{"compound": "tetragonal zinc diphosphide", "system": "uniaxial strain ∥ [001]: -1.5%", "method": "DFT (r2SCAN)", "calculated minimum vertical band gap [eV]": 1.610, "experimental value": "unstrained ZnP2 (P43212): smallest direct gap = 2.46 eV (at an unstated temperature)"}
{"compound": "TlCs4Cl5", "space_group": "No. 79", "system": "uniaxial strain ∥ [100]: -1.2%", "method": "N12-SX", "calculated minimum vertical band gap [eV]": 5.270}
{"compound": "HgCs2S2", "space_group": "No. 139", "method": "r2SCANh", "calculated minimum vertical band gap [eV]": 3.065}
{"compound": "NiCaF6", "space_group": "No. 148", "system": "uniaxial strain ∥ [1-100]: +3%", "method": "DFT (r2SCAN)", "calculated minimum vertical band gap [eV]": 2.351}
{"compound": "ZnMg3O4", "space_group": "No. 12", "system": "ε_biax = +0.8% in the (010) plane", "method": "SCAN0", "calculated minimum vertical band gap [eV]": 6.696}
{"compound": "strontium monoxide (SrO)", "space_group": "No. 186", "system": "in the unit cell of BaO", "method": "CAM-B3LYP", "calculated minimum vertical band gap [eV]": 6.428, "experimental value": "unstrained SrO (phase not stated): smallest direct gap = 5.79 eV (2 K, at X)"}
{"compound": "AlGa2InSb4", "space_group": "No. 111", "system": "ε_biax = +2% in the (001) plane", "method": "GW (G₀W₀@r2SCAN)", "calculated minimum vertical band gap [eV]": 0.540}
{"compound": "magnesium metasilicate (MgSiO3)", "space_group": "No. 155", "method": "LMBJ", "calculated minimum vertical band gap [eV]": 7.298, "experimental value": "MgSiO3 (enstatite, Pbca): band gap = 8.8 eV (300 K, normal-incidence specular reflectance)"}
{"compound": "BaLa2HfO6", "space_group": "R3", "system": "on the lattice of SrLa2HfO6", "method": "hybrid DFT (HSE06)", "calculated minimum vertical band gap [eV]": 5.974}
{"compound": "InBiS3", "space_group": "No. 36", "method": "HSE06+D3(BJ)", "calculated minimum vertical band gap [eV]": 2.388, "m_h* (harmonic average over directions) [m0]": 0.707, "G_VRH [GPa]": 6.46, "Hill Young's modulus E_H [GPa]": 18.39, "VRH Poisson's ratio": 0.423, "experimental value": "InBiS3 (Pnma): band gap = 1.3 eV (film, 500 nm, optical absorption)"}
{"compound": "Zn3Mg2S5", "space_group": "No. 160", "system": "shear strain of +1.12% between the [1-100] and [11-20] directions", "method": "DFT (PBEsol)", "calculated minimum vertical band gap [eV]": 2.260}
{"compound": "Ca3Ga3Si2TaO14", "space_group": "No. 150", "method": "DFT (PBEsol)", "calculated minimum vertical band gap [eV]": 4.124}
{"compound": "GaAsO3", "space_group": "No. 160", "method": "DD-RSH-CAM+SOC", "calculated minimum vertical band gap [eV]": 7.016}
{"compound": "NaYAs2O7", "space_group": "C2", "system": "+2% uniaxial strain along [100], other dimensions held", "method": "DSH", "calculated minimum vertical band gap [eV]": 8.153}
{"compound": "silver thioaluminate (AgAlS2)", "space_group": "No. 160", "method": "SOGGA", "calculated minimum vertical band gap [eV]": 1.755, "experimental value": "AgAlS2 (I-42d): band gap = 3.13 eV (single crystal, room-temperature gap)"}
{"compound": "Cs2P2SO5", "space_group": "No. 44", "method": "WC", "calculated minimum vertical band gap [eV]": 4.168}
{"compound": "Mg4HgSe4Te", "space_group": "No. 44", "method": "vdW-DF3-opt2", "calculated minimum vertical band gap [eV]": 1.153}
{"compound": "ZnCd2Se3", "space_group": "P3m1", "system": "-3% uniaxial strain along [0001], other dimensions held", "method": "RS-DDH", "calculated minimum vertical band gap [eV]": 1.758, "experimental value": "unstrained ZnCd2Se3 (alloy, P63mc): band gap = 1.99 eV (295 K, photoluminescence)"}
{"compound": "Al2InN3", "space_group": "No. 156", "system": "ε_biax = +0.75% in the (10-10) plane", "method": "AM05", "calculated minimum vertical band gap [eV]": 0.950}
{"compound": "CIN", "space_group": "No. 160", "system": "under 4 GPa", "method": "HSE06+D3", "calculated minimum vertical band gap [eV]": 5.347}
{"compound": "Ca3As2P", "space_group": "No. 189", "system": "uniaxial strain ∥ [0001]: -0.75%", "method": "EV93", "calculated minimum vertical band gap [eV]": 1.341}
{"compound": "NaBaLaWO6", "space_group": "F-43m", "method": "BLYP", "calculated minimum vertical band gap [eV]": 2.384}
{"compound": "CdZn2O3", "space_group": "No. 71", "method": "TASK", "calculated minimum vertical band gap [eV]": 0.496}
{"compound": "Zr2GeTiO8", "space_group": "I-4", "method": "r2SCAN+rVV10", "calculated minimum vertical band gap [eV]": 3.951}
{"compound": "open-framework elemental silicon (Si24)", "space_group": "No. 63", "system": "ε_biax = -0.5% in the (010) plane", "method": "DFT (LDA)", "calculated minimum vertical band gap [eV]": 0.466, "experimental value": "unstrained Si (Cmcm): smallest direct gap = 1.51 eV (single crystal, optical absorption)"}
{"compound": "Al3InP3Sb", "space_group": "No. 156", "method": "r2SCANh", "calculated minimum vertical band gap [eV]": 1.222}
{"compound": "AlIn3Zn2O8", "space_group": "No. 166", "method": "hybrid DFT (HSE06)", "calculated minimum vertical band gap [eV]": 3.337}
{"compound": "AuCs3Br2", "space_group": "No. 139", "system": "in the unit cell of Cs3AuI2", "method": "r2SCAN+rVV10", "calculated minimum vertical band gap [eV]": 3.117}
{"compound": "MgGeP2", "space_group": "I-42d", "method": "hybrid DFT (HSE06)", "calculated minimum vertical band gap [eV]": 2.124, "experimental value": "MgGeP2 (sphalerite, F-43m): band gap = 2.0 eV"}
{"compound": "PoTeSe4", "space_group": "No. 10", "method": "B3PW91", "calculated minimum vertical band gap [eV]": 0.994}
{"compound": "alpha-germanium(II) selenide", "system": "ε = +1% along [010], all other strain components zero", "method": "hybrid DFT (HSE06)", "calculated minimum vertical band gap [eV]": 1.543, "experimental value": "unstrained GeSe (Pnma): smallest direct gap = 1.15 eV (single crystal, room-temperature absorption)"}
{"compound": "SnIn2MgO6", "space_group": "No. 146", "method": "SCAN0", "calculated minimum vertical band gap [eV]": 4.577}